Q: What does DFT (PBE) give for Hf2Ti2CN3 (space group Pmm2) (+3.6% shear strain between [010] and [001])?
A: The DOS within ~0.2 eV of EF is 0.366 states/eV per atom, the elastic strain energy is 6.401 meV atom⁻¹ and the shear stress is 5.265 GPa.

Q: What does DFT (PBE) give for orthorhombic ScMoGa2 (space group Pmm2, #25)?
A: The DOS within ~0.2 eV of EF is 0.730 states/eV per atom and the Fermi-surface average of vF is 3.016 10⁵ m/s.

Q: What does DFT (PBEsol) give for orthorhombic copper germanium selenide (space group Imm2, #44) (+1% equibiaxial strain in (001), other strain components zero)?
A: The DOS within ~0.2 eV of EF is 0.164 states/eV per atom and the elastic strain energy is 1.288 meV atom⁻¹.

Q: What does DFT (PBEsol) give for tetragonal lithium nickel dioxide (LiNiO2) (space group P4/mmm, #123) (+0.75% (110) biaxial strain)?
A: The DOS within ~0.2 eV of EF is 0.693 states/eV per atom, the Fermi-surface average of vF is 3.534 10⁵ m/s, the largest local magnetic moment (spin contribution) is 0.000 μB, the elastic strain energy is 0.896 meV atom⁻¹ and the mean in-plane stress σ∥ (positive = tensile) is 2.885 GPa.

Task: estimate the DFT (PBEsol) result for L10 NiFe (space group P4/mmm) (+1.5% biaxial strain in the (001) plane).
Answer: DOS within ~0.2 eV of EF 0.649 states/eV per atom, Fermi-surface average of vF 4.534 10⁵ m/s, spin polarization P close to the Fermi level -43.95 %, largest local magnetic moment (spin contribution) 2.601 μB, elastic strain energy 3.770 meV atom⁻¹ and mean in-plane stress σ∥ (positive = tensile) 4.389 GPa
In experiments on unstrained NiFe (alloy, Fm-3m), the ordered moment is 2.6 μB (for Fe, neutron diffuse scattering).

Task: estimate the DFT (PBE) result for orthorhombic Ag2SnSi (space group Pmn21, #31).
Answer: DOS within ~0.2 eV of EF 0.387 states/eV per atom

Task: estimate the DFT (PBEsol) result for tetragonal FeCo2Pd (space group P4mm, #99).
Answer: DOS within ~0.2 eV of EF 0.865 states/eV per atom, Fermi-surface average of vF 3.347 10⁵ m/s, spin polarization P close to the Fermi level -61.59 % and largest local magnetic moment (spin contribution) 2.834 μB

Q: What does DFT (LDA) give for tetragonal Sc2MnS4Cl2 (space group I4/mmm, #139)?
A: The DOS within ~0.2 eV of EF is 0.494 states/eV per atom and the largest local magnetic moment (spin contribution) is 3.601 μB.